Calculated properties

monoclinic Sr$_2$Sb$_2$O$_2$S$_3$ [C2/m] | LDA | calculated band gap: 1.0 eV [measured: Sr2Sb2O2S3 (P21/c): band gap 2.44 eV (powder, diffuse reflectance)]
trigonal CsSnSb [P3m1] | HSEsol | calculated band gap: 0.4 eV
monoclinic Sc$_2$InGa$_2$N$_5$ [C2/m] | HSE06 | calculated band gap: 3.2 eV
rhombohedral Er$_2$SbSe [R-3m] | WC | calculated band gap: 0.0 eV